According to GGA-PBEsol, HfCuZn(11-20) (#187) (thickness t = 10.7 Å) has an E_surf of 2.0 J m⁻².
According to r²SCAN, F substituting for O in antiperovskite Sr3SnO (Pm-3m) (1 in 7) has a substitution energy of 0.7 eV.
According to LDA, Sc3Zn7Ga2(100) (#12) (thickness t = 12.7 Å) (remark: doubtful: it includes the strain energy of another functional's geometry) has an E_surf of 1.6 J m⁻².
At the vdW-DF3-opt1 level, AuZn (#198) shows a mean density of states in a window of roughly ±0.4 eV centred on EF of 0.242 states/eV per atom.
At the r2SCAN+rVV10 level, the point defect F_i[0] in Cs2MnSe2 (#72) (relative to the pure elements, supercell of 30 atoms) (remark: not the ground state; doubtful: it includes the strain energy of another functional's geometry) shows a formation energy of -2.9 eV.
According to r2SCAN+SOC, the (001) surface of Zr3NbN3 (Cmcm) (4.6 Å film) has an E_vac − EF of 2.9 eV.
According to HSE12, NbTi2C3(10-10) (#164) (thickness t = 5.3 Å) has an E_vac − EF of 3.9 eV.
At the GGA-PBEsol level, HfTiPd4O12 (C2/m) shows an electron band mass of 0.68 m₀.
At the r²SCAN level, the point defect H_i[0] in CsCl2 (#139) (supercell of 30 atoms) shows a calculated widest DOS gap near the Fermi level EF of 2.681 eV and a calculated E_LUMO − E_HOMO of 2.681 eV.
According to PET-MAD-S 1.6 (machine-learned potential), V4AlGa (#65) has a mixing energy relative to V2Ga and V2Al in the I4/mmm structure of 3.133 meV/atom.
According to GGA-PBEsol, Ba5CaSi12 (#8) (closely spaced impurity pair) has a mean density of states in a window of roughly ±0.4 eV centred on EF of 0.496 states/eV per atom.
At the r²SCAN level, the point defect Rh_Co in CuCoGaO4 (#74) (1 out of 4) (remark: not the ground state; doubtful) shows a mean density of states in a window of roughly ±0.4 eV centred on EF of 0.328 states/eV per atom, a spin polarization near EF of -64.58 %, a total spin moment per cell of 13.99 Bohr magnetons and a highest spin magnetic moment among all atomic sites of 2.734 Bohr magnetons.
At the PET-OMat-S (machine-learned potential) level, MgBe3C4N8 (#23) shows an arithmetic mean of the Voigt and Reuss shear moduli of 31.69 GPa, an aggregate Young's modulus Y (VRH) of 86.25 GPa, a max. Γ phonon freq. (computed cell) of 2181 cm-1, a mixing energy relative to BeCN2 and MgCN2 in the I-4m2 structure of -7.136 meV/atom, a Poisson's ratio (Voigt–Reuss–Hill average) of 0.361 and a longitudinal wave velocity of the polycrystalline aggregate of 8.377 km/s.
According to HSE, the (100) surface of Nb5Bi (Cmmm) (6.9 Å film) has an E_vac − EF of 4.5 eV.
At the LDA level, the point defect O_i[0] in Fe4RhPt (#216) (supercell of 24 atoms) shows a mean density of states in a window of roughly ±0.4 eV centred on EF of 1.133 states/eV per atom, a spin polarization near EF of 13.96 %, a total spin moment per cell of 40.03 Bohr magnetons and a highest spin magnetic moment among all atomic sites of 2.497 Bohr magnetons.
According to HSE, the (010) surface of Au4Cu2Zn3 (C2/m) (3.8 Å film) (remark: doubtful) has a mean density of states in a window of roughly ±0.2 eV centred on EF of 0.291 states/eV per atom.
According to r²SCAN, the point defect Bi_Te in Pb4Se3Te (#123) (1 out of 4) has a cell parameter a of 4.430 Å, a length of lattice vector c of 12.58 Å, an avg. dopant–NN distance (6 neighbors) of 3.157 Å and a relative change in mean atomic volume of -0.135 %.
According to SG4, Pt2Sn3 (#167) (remark: doubtful) has a mean density of states in a window of roughly ±0.2 eV centred on EF of 0.356 states/eV per atom.
At the PET-OMAD-S (machine-learned potential) level, YAuCuSi2 (I-4m2) shows an elastic constant C44 of 67.08 GPa, a Poisson's ratio (Voigt–Reuss–Hill average) of 0.293, a longitudinal wave velocity of the polycrystalline aggregate of 4.942 km/s, a transverse sound velocity vt of the polycrystalline aggregate of 2.672 km/s and an elastic Debye temperature θD of 348.1 K.
According to r²SCAN, TaIrRh(10-10) (#194) (thickness t = 7.6 Å) has an E_surf of 2.5 J m⁻².
At the PET-OMat-S (machine-learned potential) level, the point defect Mo_In in indium monoarsenide (InAs) (1 out of 16) shows a substitution energy of 2.3 eV.
At the PBEsol+DMFT level, the point defect Mn_Cu in CuSbSe (#198) (12.5% Mn doping) shows a largest paramagnetic-state d-shell local moment at long times of 2.294 Bohr magnetons and a largest instantaneous d-shell magnetic moment of 2.783 Bohr magnetons.
According to r²SCAN, the point defect V_Bi[0] in PtBi2Se (#166) (supercell of 28 atoms) has a mean radial shift ⟨Δr⟩ of the defect's first neighbours (negative if inward) of 0.039 Å and a maximum atomic displacement in the host lattice of 0.079 Å.
At the HSE06+SOC level, the point defect Mg_Li (4-fold site) in K2Li3I5 (#12) (1 out of 9) shows a calculated widest DOS gap near the Fermi level EF of 2.893 eV, a calculated E_LUMO − E_HOMO of 1.073 eV, a total spin moment per cell of 0.998 Bohr magnetons, a highest spin magnetic moment among all atomic sites of 0.152 Bohr magnetons and a maximum on-site orbital magnetic moment (absolute value) of 0.002 Bohr magnetons.
According to optPBE-vdW, BaMg2Ag2Ga2(10-11) (#166) (thickness t = 3.9 Å) has an E_vac − EF of 3.7 eV.
At the LDA level, Cd4ZnSSe4 (#160) shows a harmonic mean of the directional hole effective masses of 0.120 m₀.
At the DSH level, wurtzite-derived Mg2PN3 shows a calculated widest DOS gap near the Fermi level EF of 5.981 eV and a calculated E_LUMO − E_HOMO of 5.981 eV. Measurements on it find an optical gap of 5.0 eV (at an unstated temperature, by diffuse reflectance spectroscopy).
At the PET-OMat-S (machine-learned potential) level, Fe4Co8In3Ga (#221) shows a volume per atom of 13 Å³/atom.
According to PET-OMat-S (machine-learned potential), D0a MoNi3(001) (thickness t = 4.4 Å) has an E_surf of 2.2 J m⁻².
According to GGA-PBEsol, the point defect Al_Ga in Y2IrGa3 (#194) (1 out of 18) has a mean density of states in a window of roughly ±0.4 eV centred on EF of 0.555 states/eV per atom.
According to r²SCAN, Hf3Zr2CN4(110) (#139) (thickness t = 9.1 Å) has an E_vac − EF of 2.1 eV.
At the BEEF-vdW level, Ni5Pt3Sn8 (#12) shows a mean density of states in a window of roughly ±0.4 eV centred on EF of 0.426 states/eV per atom.